First-principles data

compound	symmetry	case	theory	remark	result	measured
orthorhombic ordered Mg₀.₇₅Cd₀.₂₅F₂	Pmmm, no. 47	-	DFT-PBEsol	-	E_f -3.17 eV/atom	-
Sr2TiSnO6	Pmm2	at 2.5 GPa	DFT-PBEsol	doubtful	effective mass of electrons 0.97 mₑ	-
hexagonal Zr₅AlSb₃	P6₃/mcm, no. 193	-	WC	-	calculated energy gap 0.00 eV	-
AlN	-	(0001) plane strained biaxially by +1.5%	DFT-PBEsol	without LO-TO splitting	highest optical phonon frequency at Γ 701 cm⁻¹	AlN (F-43m): highest zone-centre phonon 646 cm⁻¹ (film, infrared spectroscopic ellipsometry)
tetragonal ordered Mg₀.₅Cd₀.₂₅Zn₀.₂₅O	P4/mmm, no. 123	-	PW91	doubtful: the gap is so narrow that the bands may be inverted	directionally averaged hole effective mass (harmonic mean) 0.668 mₑ	-
cubic NaBi₂	Fd3̄m, no. 227	-	SevenNet-0 (machine-learned potential)	-	bulk modulus B 26 GPa	-
cubic Mo₂FeCo₃Ga₂	Pn3̄m, no. 224	-	DFT-PBE	-	calculated gap between occupied and unoccupied bands at the sampled k-points (may overestimate the band gap, reported as 0 below 0.1 eV) 0.00 eV	-
orthorhombic HfPtSi	Pnma, no. 62	(001) plane strained biaxially by +3.6%, remaining dimensions unchanged	DFT-PBEsol	-	strain energy per atom 53.77 meV/atom; average in-plane normal stress (+ tensile, − compressive) 13.94 GPa	-
tetragonal ordered Ge₀.₅Si₂.₅N₄	I4̄, no. 82	-3% uniaxial deformation along [110]	hybrid DFT (HSE06)	-	calculated Eg^dir 5.373 eV	-
NbSe₂	-	2D sheet, both in-plane lattice constants changed by +1.5%	DFT-PBE	-	lowest q = 0 optical phonon frequency ν_opt (minus sign if imaginary) 120.0 cm⁻¹	-
rhombohedral Al₂CTe	R3m, no. 160	-3% uniaxial deformation along [11̄00]	SevenNet-l3i5 (machine-learned potential)	-	volume 18.3 Å³ per atom	-
monoclinic ordered Rb₀.₄K₀.₆Cl	C2/m, no. 12	(010) plane strained biaxially by +2.4%	hybrid DFT (HSE06)	-	calculated energy gap 6.21 eV	-
trigonal K₂Bi₂Ni₂O₇	P3̄m1, no. 164	-	PBE+U	-	E_f -1.36 eV/atom	-
orthorhombic V₂RhCoGe₂	Pmn2₁, no. 31	-	DFT-PBE	-	volume 13.8 Å³ per atom	-
vacancy-ordered double perovskite Rb2SnCl6	Fm-3m	+3% uniaxial strain along [110]	DFT (r2SCAN)	-	effective mass of electrons 0.54 mₑ	-
tetragonal perovskite PbTiO₃	-	(100) plane strained biaxially by -1.2%	GW (G0W0 from LDA)	-	calculated Eg^dir 4.243 eV	-